When AlN (P6_3/mmc, No. 194) is calculated with DFT (LDA), the calculated band gap is 2.0 eV. When AlN (P63mc) is measured, the band gap is 6.02 eV.
We ran GW (G₀W₀@PBE) on InBN2 (P3m1, No. 156) and found that its calculated band gap is 1.6 eV.
We ran HSE06@PBE on CsBiNb2O7 (P4/mmm, No. 123) and found that its calculated band gap is 3.5 eV.
We ran RPBE on DyNiSb (F-43m) and found that its calculated band gap is 0.0 eV. Measurements on DyNiSb (F-43m) find a band gap of 0.13 eV (quoted experiment).
When ScInAlN3 (P3m1, No. 156) (uniaxially strained by +1.5% along [11-20]) is calculated with DFT (PBEsol), the calculated band gap is 1.2 eV.
We ran DFT (LDA) on a sheet of GeSe (uniaxial Δa/a0 = +4.8% at fixed transverse dimensions, with a the shortest lattice vector) and found that its calculated band gap is 1.1 eV.
We ran DFT (PBE) on PtNiSi (P6_3/mmc, No. 194) and found that its calculated band gap is 0.0 eV. Experimentally, PtNiSi (P-62m) has a band gap of 0 eV (metallic, no gap).
We ran HSEsol on ScYAlN3 (P3m1) and found that its calculated band gap is 1.2 eV.
We ran DFT (r2SCAN) on bcc Nb ((001)-plane biaxial strain: +2%, cell clamped out of plane) and found that its calculated band gap is 0.0 eV. Measurements on unstrained Nb (Im-3m) find a band gap of 0 eV (a metal, no gap).
We ran GW (G₀W₀@PBE) on Pb2SSe (P4mm) and found that its calculated band gap is 0.5 eV. Experiment gives PbS0.5Se0.5 (alloy, Fm-3m) a band gap of 0.33 eV (300 K).
We ran GW (G₀W₀@LDA) on tetragonal perovskite KNbO3 ((001) in-plane biaxial strain of -1.6%) and found that its calculated band gap is 3.2 eV.
We ran DFT (PBEsol) on HfMoCSi (R3m, No. 160) (lattice fixed to that of TiMoCSi) and found that its calculated band gap is 0.0 eV.
We ran HSE06@PBE on ReAg2Cl6 (R-3, No. 148) and found that its calculated band gap is 2.3 eV.
When Cr3ReSi4 (R3) is calculated with LAK, the calculated band gap is 0.0 eV.
We ran PBE+D3(BJ) on TaWMo2Se8 (P3m1, No. 156) ((0001) in-plane biaxial strain of -1%) and found that its calculated band gap is 0.0 eV.
When C11b WSi2 (uniaxially strained by -3% along [100]) is calculated with DFT (PBEsol), the calculated band gap is 0.0 eV. Measurements on WSi2 (hexagonal, P6222) find a band gap of 0.4 eV (film, resistivity vs temperature).